Computed values

WC gives ordered Hg₀.₂₅Zn₀.₇₅S (P3m1) (shear strain of +2.25% between the [11̄00] and [112̄0] directions) a hole mass (harmonic mean over directions) of 0.505 m_e. DFT-PBEsol gives Ge3S2Se (P-3m1) an energy of formation of -0.28 eV per atom. When unstrained Mo3Al (Pm-3n) is measured, the band gap is 0 eV (a metal, no gap). LDA (VWN) gives A15 Mo₃Al (ε_biax = -2.4% in the (001) plane) a calculated band gap of 0.00 eV. Measurements on Ga0.5Al0.5N (alloy, P63mc) find an electronic permittivity of 4.4 (film, in the basal plane, infrared ellipsometry). RPBE gives ordered Ga₀.₅Al₀.₅N (P3m1) a mean electronic relative permittivity of 5.140, a long-wavelength refractive index (mean over directions) of 2.267 and a birefringence (extraordinary less ordinary index) of 0.040. PBE+D3(BJ) gives TiSnP₂I₂ (Pm) a mean distance from the Ti site to its 8 nearest neighbours of 2.788 Å. DFT (r2SCAN) gives KNa₂SbI₆ (P4/m) (remark: doubtful: it includes the strain energy of another functional's geometry) an energy of formation of -1.04 eV per atom. DFT-PBEsol predicts that rutile GeO2 (P42/mnm) (+2% uniaxial strain along [001]) has a mean electron mass of 0.22 electron masses. DFT-PBEsol predicts that Hf₂ZrTi₃N₆ (Cm) (ε_biax = -2% in the (001) plane) has a lattice constant a of 13.24 Å, a lattice constant b of 3.042 Å, a lattice constant c of 6.267 Å, a density of 9.114 g/cm³, a mean distance to the nearest neighbour of 2.098 Å and a shortest distance from Ti to its first shell of neighbours of 2.035 Å. DFT-PBE gives CdHgAsCl (P3m1) (at p = 1 GPa) a lattice constant a of 4.502 Å, a lattice constant c of 6.993 Å, a density of 5.729 g/cm³, a mean distance to the nearest neighbour of 2.619 Å, a shortest distance from Hg to its first shell of neighbours of 2.527 Å and a longest distance from Hg to its first shell of neighbours of 2.527 Å. GFN1-xTB (tight binding) gives AuCu5I6 (P3m1) (-2% biaxial strain in the (11-20) plane) a volume of 30.1 Å³ per atom. DFT (r2SCAN) gives HfZr3O8 (Amm2) a lattice constant a of 3.594 Å, a lattice constant b of 7.183 Å, a lattice constant c of 10.43 Å, a density of 7.159 g/cm³ and a mean distance to the nearest neighbour of 2.068 Å. When K3Sb (cubic, Fm-3m) is measured, the band gap is 1.4 eV (p-type). DFT-PBEsol gives cubic K₃Sb (Fm3̄m) (at p = 0.5 GPa) a calculated band gap of 0.98 eV. DFT-PBE predicts that RuCo₂ (P3̄m1) (remark: not the ground state) has a net moment of 0.99 μB per atom. DFT (r2SCAN) predicts that LaSnRuTiO₆ (F4̄3m) has a density of states within about 0.2 eV of the Fermi level of 0.280 states/eV per atom, a spin polarisation near the Fermi level of -99.58 % and a largest spin moment on one atom of 0.801 μB. MACE-MPA-0 (machine-learned potential) gives ZrTa₂B₃ (P3̄m1) an elastic constant C44 of 180.5 GPa. DFT-PBEsol gives YSc₂InN₄ (P2/m) ((001) plane strained biaxially by +2.25%, remaining dimensions unchanged) an energy relative to the unstrained cell of 16.52 meV/atom and a mean in-plane stress, positive in tension of 9.682 GPa. PBEsol+D3(BJ) predicts that Ga₂Sb₂PAs₃ (Cm) has a calculated band gap of 0.00 eV. rigid-ion Morse (force field) predicts that Mg₄MnO₅ (I4/mmm) has a shear modulus (Hill average) of 94.93 GPa, a Young's modulus (Hill average) of 237.4 GPa, an elastic constant C11 of 285.9 GPa, an elastic constant C12 of 90.79 GPa, an elastic constant C13 of 97.48 GPa and an elastic constant C33 of 282.5 GPa. DFT-PBEsol gives rutile VO2 (P42/mnm) (+1.5% biaxial strain in the (110) plane) a net moment of 0.33 μB per atom. MACE-MPA-0 (machine-learned potential) gives ThAl₂ (P6/mmm) an elastic constant C44 of 78.85 GPa, a Poisson's ratio (Hill average) of 0.223, a longitudinal speed of sound in a polycrystal of 4.979 km/s, a transverse speed of sound in a polycrystal of 2.973 km/s and an elastic Debye temperature of 343.1 K. PET-OMAD-S (machine-learned potential) gives YSc₄N₅ (R3̄m) (ε_biax = -4.5% in the (0001) plane) an energy relative to the unstrained cell of 72.49 meV/atom and a mean in-plane stress, positive in tension of -23.20 GPa. When CaGa2 (P63/mmc) is measured, the formation enthalpy is -116 kJ/mol (give or take 0.05, at 298 K, by liquid-gallium solution calorimetry). optB88-vdW predicts that CaGa₂ (P6₃/mmc) has an energy of formation of -0.57 eV per atom. DFT-PBEsol gives ZnInAl (P4mm) an energy of formation of 0.14 eV per atom. Measurements on unstrained InSe (P-6m2) find a = 4.005, c = 16.64 Å (X-ray diffraction). Measurements on unstrained InSe (rhombohedral, R3m) find a density of 5.53 g/cm³. PBE+D3(BJ) gives epsilon-InSe (P-6m2) (+3% biaxial strain in the (0001) plane) a lattice constant a of 4.146 Å, a lattice constant c of 16.13 Å, a density of 5.361 g/cm³, a mean distance to the nearest neighbour of 2.683 Å, a shortest distance from Se to its first shell of neighbours of 2.683 Å and a longest distance from Se to its first shell of neighbours of 2.683 Å. DFT-PBE predicts that SnGeO4 (Pmn21) (-1% biaxial strain in the (010) plane) has a volume of 11.1 Å³ per atom. r2SCAN+D3(BJ) predicts that In₂S₂Se (P3̄m1) has a density of states within about 0.2 eV of the Fermi level of 0.201 states/eV per atom. DFT-PBEsol predicts that ScYN₂ (P4/mmm) has a lowest optical phonon at the zone centre (negative if imaginary) of -133.9 cm⁻¹. DFT (LDA) gives CuSbCl₄ (P2/m) an elastic Debye temperature of 195.4 K. DFT-PBE predicts that CsLaAl2Ge2 (Pmm2) has a volume of 28.0 Å³ per atom. PW91 gives InGaAlP₃ (P3m1) a calculated smallest direct gap of 1.104 eV. GFN1-xTB (tight binding) gives Mo3ReS8 (Imm2) (-0.75% uniaxial strain along [100]) (remark: doubtful: it relaxed to a cell whose proportions differ from the given one's by over 8%) a volume of 17.7 Å³ per atom. rev-vdW-DF2 predicts that CoNiI4 (C2/m) (+2% biaxial strain in the (100) plane) has a calculated band gap of 0.00 eV.